compound & symmetry & case & experiment & functional & remark & result \\
\hline
Mn2N & Pnnm & +2% biaxial strain in the (001) plane & unstrained Mn2N (orthorhombic, Pbcn): ordered moment 1.6 μB (for Mn, 120 K) & MS2 & - & electronic density of states near the Fermi level (within about 0.2 eV) 0.487 states/eV per atom; degree of spin polarisation around EF -2.45 %; largest atomic spin magnetic moment 2.504 μ_B \\
C5H10CdN4O4S2 & P212121 & at 2 GPa & - & r2SCAN+D4 & - & volume 10 Å^3/atom \\
C14H16Cl2N2O6 & P-1 & - & - & r2SCAN+D3(BJ) & doubtful & hole eff. mass (directional harmonic avg.) 5.450 m0 \\
CaY2TiP4 & P2/m & - & - & r²SCAN & - & ΔHf -1.5 eV atom⁻¹ \\
Fe2Co7Pt3 & Cm & -3% biaxial strain in the (001) plane & - & EAM (force field) & - & energy difference ΔE with respect to the unstrained lattice 23.23 meV per atom; mean in-plane normal stress in the tension-positive convention -11.17 GPa \\
CsBaP & P4/nmm & - & - & HSE & - & second-order elastic constant C33 30.48 GPa; second-order elastic constant C44 1.69 GPa; Poisson's ratio (Hill) 0.356 \\
ScInGaAlS6 & R3 & - & - & GGA-PBEsol & doubtful & conduction-band effective mass 0.71 m0 \\
Sc3Ga2N5 & I-4m2 & - & - & SevenNet-l3i5 (machine-learned potential) & - & ΔHf -1.1 eV atom⁻¹ \\
Ir2Ni2Ge3Si & Pm & +3% biaxial strain in the (010) plane & - & r²SCAN & - & electronic density of states near the Fermi level (within about 0.2 eV) 0.368 states/eV per atom; energy difference ΔE with respect to the unstrained lattice 19.20 meV per atom; mean in-plane normal stress in the tension-positive convention 6.024 GPa \\
Cr2Co8In5Ga & I4/mmm & - & - & r²SCAN & - & theoretical bandgap energy 0.0 eV \\
Na2LiCoH6 & Fm-3m & - & - & PET-OMat-S (machine-learned potential) & - & longitudinal wave velocity of the polycrystalline aggregate 6.016 km s⁻¹; shear sound speed (polycrystalline) 3.685 km s⁻¹; Debye temperature (elastic) 586.8 K \\
Fe5Co4Si3 & Imm2 & - & - & PBEsol+DMFT & - & largest long-lived d-shell local moment in the paramagnetic state 2.474 μ_B; max. d-shell μ_inst 2.697 μ_B \\
Ti2HfZrRh12 & I4/mmm & - & - & r²SCAN & - & theoretical bandgap energy 0.0 eV \\
NbMo7 & P4/mmm & at 10 GPa & - & r²SCAN & - & electronic density of states near the Fermi level (within about 0.2 eV) 0.498 states/eV per atom \\
InAl3PBi3 & Pmm2 & on the lattice of InGa3PBi3 & - & LAK & - & electronic density of states near the Fermi level (within about 0.2 eV) 0.018 states/eV per atom \\
RuWO5 & Amm2 & - & - & rMGGAC & - & electronic density of states near the Fermi level (within about 0.2 eV) 0.233 states/eV per atom \\
TiSn2S6 & R-3 & - & - & rVV10 & - & lowest optical phonon frequency at Γ (imaginary shown as negative) -88.88 1/cm \\
Y3Cu4Ge4 & Immm & - & - & GGA-PBEsol & - & ΔHf -0.7 eV atom⁻¹ \\
NiTa2O6 & Cmmm & - & NiTa2O6 (P42/mnm): ordered moment 1.6 μB (for Ni, 1.5 K, neutron powder diffraction) & HSE & not the ground state & largest atomic spin magnetic moment 1.731 μ_B \\
Al2TaNbO8 & P2 & - & - & GGA-PBEsol & - & conduction-band effective mass 1.60 m0 \\
HfCoSi & R-3m & on the lattice of VCoSi & - & HSE & - & theoretical bandgap energy 0.0 eV \\
MoCu & Pm-3m & - & - & HSE & - & electronic density of states near the Fermi level (within about 0.2 eV) 0.844 states/eV per atom; mean carrier speed at the Fermi energy 5.584 10⁵ m/s \\
rorisite (CaFCl) & P4/nmm & +2.4% biaxial strain in the (001) plane & unstrained CaFCl (P4/nmm): volume 17.23 Å³/atom (diffraction) & GGA-PBEsol & - & volume 17 Å^3/atom \\
hexagonal WC & P-6m2 & - & volume 10.38 Å³/atom (diffraction) & DFT-LDA & - & volume 10 Å^3/atom \\